Simulation summary

| formula | symmetry | system | theory | remark | result | lab value |
|---|---|---|---|---|---|---|
| VTaNbC₃ | Cm | - | AM05 | doubtful: it includes the strain energy of another functional's geometry | energy relative to the C2/m order with 67% unlike pairs 0.091 meV/atom | - |
| SnO | - | 2D sheet | GGA-PBE | - | ionization potential 5.4 eV | - |
| BaTaO₃ | Pm-3m | - | GGA-PBE | - | bulk modulus 178 GPa | - |
| cubic HfO2 | Fm-3m | - | SevenNet-0 (machine-learned potential) | - | lowest optical phonon at the zone centre (negative if imaginary) 209.7 cm⁻¹ | - |
| HfSnO4 | I-4 | - | GGA-PBE | - | formation energy -2.3 eV per atom | - |
| Fe₃O₄ | Fd-3m | 8 GPa | GGA-PBEsol | - | net magnetic moment 0.6 μB per atom | Fe3O4 (inverse spinel, Fd-3m) at ambient pressure: saturation moment per atom = 0.583 μB |
| Al3SbAs2 | P3m1 | - | GGA-PBE | - | mean electron effective mass 0.09 electron masses | - |
| ordered Sn₀.₃Si₀.₇ | R3m | - | GGA-PBEsol | - | volume 24 Å³ per atom | - |
| CsCl-type RuTa | - | - | GGA-PBEsol | - | density 15.12 g/cm³; mean distance to the nearest neighbour 2.720 Å; lattice constant a 3.140 Å; mean distance from the Ta site to its 8 nearest neighbours 2.720 Å | a = 3.187 Å (diffraction); RuTa (L1_0, P4/mmm): density = 14.83 g/cm³ |
| ordered PbZr₀.₅Ti₀.₅O₃ | Pmm2 | - | GGA-PBE | doubtful: it includes the strain energy of another functional's geometry | formation energy -2.4 eV per atom | - |
| PdNi₃ | P4/mmm | - | PET-OMat-S (machine-learned potential) | - | bulk modulus 191 GPa | - |
| ordered Si₀.₅Ge₀.₅ | Pmma | (100) plane strained biaxially by +2.4%, remaining dimensions unchanged | GGA-PBEsol | - | energy relative to the unstrained cell 14.84 meV/atom; mean in-plane stress, positive in tension 4.402 GPa | - |
| SnC₇ | Cm | - | PET-OMat-S (machine-learned potential) | - | formation energy 0.7 eV per atom | - |
| CsRbAgBiCl₆ | F-43m | - | r²SCAN | - | volume 31 Å³ per atom | - |
| InAl2P2N | P3m1 | - | GGA-PBE | - | lowest optical phonon at the zone centre (negative if imaginary) 61.55 cm⁻¹ | - |
| Ca₅Ga₂As₆ | Pbam | +2.4% biaxial strain parallel to (100) | PBE0 | - | calculated band gap 1.4 eV | - |
| Ni₃Ag₃GaBi | Pmm2 | 10 GPa | GGA-PBE | - | calculated band gap 0.0 eV | - |
| Bi2FeAlO6 | I4/m | - | LAK | doubtful: it includes the strain energy of another functional's geometry | formation energy -1.7 eV per atom | - |
| Ni₃Zn₃Ge₂ | Pm | +1.5% biaxial strain parallel to (001) | DFT-LDA | - | density of states within about 0.2 eV of the Fermi level 0.404 states/eV per atom | - |
| MnGa2Se4 | I-42m | - | HSE | - | net magnetic moment 0.0 μB per atom | - |
| Mn3Co3Ni2N2 | Pmmm | - | PET-OMat-S (machine-learned potential) | - | shear modulus (Hill average) 70.78 GPa; Young's modulus (Hill average) 178.7 GPa; energy relative to the P-4m2 order -8.711 meV/atom | - |
| gray antimony (Sb) | - | 4 GPa | GGA-PBE | without LO-TO splitting | highest zone-center phonon frequency 133 cm⁻¹ | Sb (rhombohedral beta-antimony, R-3m) at ambient pressure: highest zone-centre phonon = 150.1 cm⁻¹ (Raman microscopy) |
| Cs2MnSnTe4 | Fddd | +3.6% uniaxial strain along [010] | GGA-PBE | - | volume 45 Å³ per atom | unstrained Cs2MnSnTe4 (Fddd): volume = 41.67 Å³/atom (diffraction) |
| YAlO₃ | R-3c | - | GGA-PBEsol | - | density 5.417 g/cm³; mean distance to the nearest neighbour 1.956 Å; lattice constant a 5.257 Å; lattice constant c 12.60 Å; shortest distance from Al to another atom 1.888 Å | YAlO3 (orthorhombic, Pnma): density = 5.35 g/cm³ (single crystal, undoped) |